- K2ZnO2 (Ibam): G₀W₀@r²SCAN (with r²SCAN's spin-orbit coupling added) calculated E<sub>g</sub>^dir (G0W0+SOC) 4.61 eV, calculated G0W0+SOC direct–fundamental gap difference 0.00 eV
- orthorhombic Rb<sub>2</sub>SnAs<sub>2</sub> (rubidium tin arsenide) (Ibam): r²SCAN+rVV10 net magnetic moment μ 0.00 Bohr magnetons per atom
- rhombohedral Ni<sub>3</sub>In<sub>2</sub>Se<sub>2</sub> (nickel indium selenide) (R-3m): HSE calculated band gap 0.00 eV
- Th2CPo (R-3m): GGA-PBEsol electron-phonon resistivity at 300 K 41.6 μΩ-cm
- monoclinic La<sub>4</sub>B<sub>5</sub>H<sub>9</sub>O<sub>10</sub> (C2): a fit to the RPA's screening (on r²SCAN's bands) inverse screening length μ 1.36 Å⁻¹
- Ti4InB2C2 (R3m): r²SCAN E<sub>form</sub> -0.93 eV per atom
- monoclinic GaBa<sub>2</sub>GeN (P2<sub>1</sub>/m): r²SCAN+rVV10 volumetric mass density 5.39 g cm⁻³, energy relative to competing phases -38 meV per atom, E<sub>coh</sub> 4.06 eV per atom
- monoclinic LuRh<sub>3</sub>O<sub>6</sub> (lutetium rhodium oxide) (C2/m), temperature: 300: Boltzmann equation in PET-MAD, on a structure that the potential relaxed and DFT didn't coherence (tunnelling) conductivity normalised to total κ<sub>L</sub> at 300 K (BTE, MLIP force constants) 2 %, MLIP-BTE ratio of four-phonon to total scattering for heat-conducting modes at T = 300 K 4 %, phonon mean free path at 50% cumulative lattice thermal conductivity at 300 K (BTE, machine-learning potential) 27.3 nm
- ThGeP2N6 (P1): r²SCAN net magnetic moment μ 0.00 Bohr magnetons per atom
- sulvanite (VCu<sub>3</sub>S<sub>4</sub>): r²SCAN volume per atom 19.4 Å^3/atom; vs observed: volume = 19.59 Å³/atom (diffraction)
- rhombohedral intermetallic CaY<sub>2</sub>Co (R3m): r²SCAN volumetric mass density 3.83 g cm⁻³, E<sub>coh</sub> 3.59 eV per atom, DOS(E<sub>F</sub>) 0.908 per eV per atom
- C15 Al<sub>2</sub>Sc (Fd-3m): r²SCAN volume per atom 18.0 Å^3/atom